| compound | symmetry | system | functional | result | lab value |
|---|---|---|---|---|---|
| Mo2W5 | R-3m | same cell size and shape as Ta2W5 | WC | density of states within about 0.2 eV of the Fermi level 0.522 states/eV per atom | - |
| L12 Ni3Sn | Pm-3m | - | PET-OMat-S (machine-learned potential) | volume 12.9 Å³/atom | volume = 13.03 Å³/atom (diffraction) |